First-principles data

Formula	Symmetry	Case	Functional	Remark	Result	lab value
LaIrSi3	I4mm	(001) biaxial strain, ε = -2%	r2SCAN+SOC	-	volume 17.7 Å³ per atom	unstrained LaIrSi3 (I4mm): volume 18.04 Å³/atom (diffraction)
LaTa3O9	C2/m	-1% strain applied along the [010] axis	PBEsol	-	volume 14.0 Å³ per atom	unstrained LaTa3O9 (Pnma): volume 12.11 Å³/atom (diffraction)
ScN	Fm-3m	-2% strain applied along the [111] axis	MACE-MPA-0 (machine-learned potential)	-	energy relative to the unstrained cell 5.898 meV/atom; uniaxial stress, positive in tension -8.189 GPa	-
HfSnTe4	I-4	-	LAK	doubtful: it includes the strain energy of another functional's geometry	formation energy -0.34 eV per atom	-
ZrSn2PtSe8	C2/m	-	PET-OMAD-S (machine-learned potential)	-	volume 24.9 Å³ per atom	-
YOBiS2	P4/nmm	-	r2SCAN+D3(BJ)	-	elastic constant C44 13.30 GPa; Poisson's ratio (Hill average) 0.306; longitudinal speed of sound in a polycrystal 4.412 km/s; transverse speed of sound in a polycrystal 2.334 km/s; elastic Debye temperature 280.7 K	-
K2SbNbO6	P4/mmm	-	MACE-MPA-0 (machine-learned potential)	-	lowest optical phonon at the zone centre (negative if imaginary) -146.4 cm⁻¹	-
Zn4S3Se	P3m1	-	PBEsol	-	electron effective mass 0.15 electron masses	-
InTe	-	sheet, +2% biaxial strain in its plane	PET-OMat-S (machine-learned potential)	-	lowest optical phonon at the zone centre (negative if imaginary) 30.94 cm⁻¹	-
TiMnO4	Cmmm	-	PBE	doubtful	lattice constant b 6.449 Å	-
GeSiO4	Cmmm	-	BLYP	-	calculated band gap 1.96 eV	-
GaPbO2	P63/mmc	-	TPSS	-	density of states within about 0.2 eV of the Fermi level 0.450 states/eV per atom	-